SevenNet-0+D3(BJ) (machine-learned potential) run on Ca₂AsH (No. 63), scandium replacing calcium (Sc_Ca) (12-fold site), 1/16 substitution finished: energy of substitution = -0.43 eV
DFT-PBEsol run on CuAu₂Ti (No. 123), platinum replacing gold (Pt_Au), 1/16 substitution (remark: doubtful: the cells may differ in a second way, such as a distortion that only some of them made, so their differences needn't come from the stated change) finished: D(E) averaged from about 0.4 eV below to about 0.4 eV above EF = 0.706 states/eV per atom, near-EF spin polarization = 16.00 %, net μ_spin per cell = 5.103 Bohr magnetons, maximum local spin moment = 0.592 Bohr magnetons
DFT (r2SCAN) run on Al₇P₄As₃ (No. 5), tin replacing phosphorus (Sn_P) (site 2 of 2), 1/8 substitution finished: net μ_spin per cell = 0.999 Bohr magnetons, maximum local spin moment = 0.223 Bohr magnetons
DFT (LDA) run on Ta2Sn3SSe9 (P3m1) finished: D(E) averaged from about 0.4 eV below to about 0.4 eV above EF = 0.291 states/eV per atom
hybrid DFT (HSE06) run on SnCa₃ (No. 194), (10-11) facet, 8.2-Å-thick slab finished: D(E) averaged from about 0.2 eV below to about 0.2 eV above EF = 0.654 states/eV per atom
DSH run on clausthalite (PbSe), nickel replacing lead (Ni_Pb), 1/16 substitution finished: theoretical max. energy gap near EF = 0.678 eV, theoretical energy separation between the highest filled and lowest empty states = 0.678 eV, net μ_spin per cell = 2 Bohr magnetons, maximum local spin moment = 1.836 Bohr magnetons [measured: undoped PbSe (Fm-3m): band gap = 0.27 eV (approximate)]
PBEsol+U run on γ-Ti₃O₅ (remark: doubtful: the average over energy may be far from the value at the Fermi level itself, and can even change the other way) finished: D(E) averaged from about 0.4 eV below to about 0.4 eV above EF = 0.453 states/eV per atom
HSE03 run on Au₅Pt (No. 65), (010) facet, 6.0-Å-thick slab finished: theoretical electronic band gap = 0.00 eV
DFT (r2SCAN) run on SnAgLu (No. 189) finished: cell parameter a = 7.267 angstrom, unit-cell edge length c = 4.430 angstrom [measured: a = 7.238, c = 4.425 Å (polycrystal, X-ray diffraction)]
DFT (r2SCAN) run on Mg2Rh2Si (P4/mbm) finished: cell parameter a = 6.085 angstrom, unit-cell edge length c = 4.302 angstrom, crystal density = 5.889 g/cc, mean nearest-neighbour (NN) spacing = 2.452 angstrom, separation of the closest pair of atoms = 2.310 angstrom
r2SCAN-L run on In₃Sr₉O₂ (No. 147), gallium replacing indium (Ga_In) (site 1 of 2), 1/9 substitution (remark: doubtful: it includes the strain energy of another functional's geometry) finished: energy of substitution = 0.49 eV
AM05 run on scheelite-type VLuO₄ (No. 88), (101) facet, 9.0-Å-thick slab finished: IP = 5.95 eV
MACE-MPA-0+D3(BJ) (machine-learned potential) run on CdI₂, neutral missing cadmium atom (V_Cd) in a sheet, 36-site supercell, μ_I at the I-rich limit finished: defect formation energy = -0.72 eV
PET-OMat-S (machine-learned potential) run on MoCrCN (No. 164), (11-20) facet, 4.1-Å-thick slab finished: specific surface energy = 2.73 J/m^2
HISS run on PtSnGe (No. 216), (110) facet, 8.8-Å-thick slab (remark: doubtful) finished: WF = 4.69 eV
BEEF-vdW run on In₂Ni₄Sr (No. 140) (remark: doubtful: it includes the strain energy of another functional's geometry) finished: enthalpy of formation = -0.17 eV per atom
DFT-PBEsol run on PtTi, (110) surface slab, approx. thickness 8 Å, Ni instead of the outermost Pt finished: D(E) averaged from about 0.2 eV below to about 0.2 eV above EF = 0.974 states/eV per atom
hybrid DFT (HSE06) run on W4Mo5 (I4/mmm), V substituting for W, 12.5% V finished: D(E) averaged from about 0.4 eV below to about 0.4 eV above EF = 0.409 states/eV per atom
hybrid DFT (HSE06) run on Ca2Ni (Pnma), (010) surface, 3.9 Å film finished: WF = 2.91 eV
MGGAC run on Au₂Pd₃Ca (No. 191), lanthanum replacing calcium (La_Ca), 1/6 substitution finished: D(E) averaged from about 0.4 eV below to about 0.4 eV above EF = 0.458 states/eV per atom
rev-vdW-DF2 run on GaIn₅Se₃S₃ (No. 8) (remark: doubtful: it includes the strain energy of another functional's geometry) finished: enthalpy of formation = -0.56 eV per atom
vdW-DF run on Sc3HfCu2 (P4/mmm) (remark: doubtful: it includes the strain energy of another functional's geometry) finished: enthalpy of formation = -0.17 eV per atom
hybrid DFT (HSE06) run on Ac2NOCl (P3m1), Br substituting for Cl, 1 in 9 finished: theoretical max. energy gap near EF = 2.705 eV, theoretical energy separation between the highest filled and lowest empty states = 2.705 eV
DFT (r2SCAN) run on SnPd₆Sb₂ (No. 189) finished: volume per atom = 17.2 Å³ per atom